| formula | space group | functional | enthalpy of formation [eV per atom] | expt. |
|---|---|---|---|---|
| tetragonal Er2TeO6 | P42/mnm, no. 136 | HSE06 hybrid DFT | -2.60 | - |
| LiRh2Sb | Fm-3m | r2SCAN meta-GGA | -0.62 | - |
| rhombohedral PdTl2As | R3m, no. 160 | r2SCAN meta-GGA | -0.19 | - |
| Cu2CdGeTe2S2 | C2 | r2SCAN+rVV10 | -0.33 | - |
| triclinic Zn12SnGe5O24 | P1, no. 1 | r2SCANh | -1.74 | - |
| La3FeBr3 | P21/m | r2SCAN+rVV10 | -1.31 | - |
| tetragonal Ba2CuIrO6 | I4/m, no. 87 | r2SCAN meta-GGA | -1.79 | - |
| monoclinic Cs2BaNb2O7 | C2/m, no. 12 | r2SCAN meta-GGA | -2.83 | - |
| triclinic Sr7Zr8Sb(BO3)16 | P-1, no. 2 | DFT (PBEsol) | -2.90 | - |
| triclinic Nb48BeSi15 | P1, no. 1 | r2SCAN meta-GGA | -0.45 | - |
| tetragonal MgZrPt6 | P4/mmm, no. 123 | r2SCAN meta-GGA | -0.90 | - |
| tetragonal La3V2N6 | I4/mmm, no. 139 | r2SCAN meta-GGA | -1.54 | - |
| orthorhombic Ir2HfSi | Cmcm, no. 63 | r2SCAN meta-GGA | -1.00 | - |
| monoclinic Cd3Zn2TeSe4 | Cm, no. 8 | r2SCAN+rVV10 | -0.70 | - |
| tetragonal V7In | I4/mmm, no. 139 | r2SCAN meta-GGA | -0.01 | - |
| SiSe2 | Fdd2 | r2SCAN+rVV10 | -0.49 | SiSe2 (Ibam): formation enthalpy -180 kJ/mol (298 K, thermochemical tables) |
| tetragonal CaZr2Ir2 | I4/mmm, no. 139 | r2SCAN meta-GGA | -0.78 | - |
| SrNiSn3 | I4mm | DFT (PBEsol) | -0.48 | - |
| orthorhombic Zr2BeSi | Amm2, no. 38 | r2SCAN meta-GGA | -0.68 | - |
| monoclinic SrCa7Sc16Se32 | C2/m, no. 12 | HSEsol | -2.04 | - |
| monoclinic Ta3WMoAs4 | Cm, no. 8 | r2SCAN meta-GGA | -0.45 | - |
| monoclinic Ag2ZnSiO4 | Pc, no. 7 | r2SCAN+rVV10 | -1.63 | - |
| Al10Sn2O19 | Cmc21 | HSE06 hybrid DFT | -2.77 | - |
| tetragonal Cu2GaAlS4 | I-4, no. 82 | r2SCAN meta-GGA | -0.84 | - |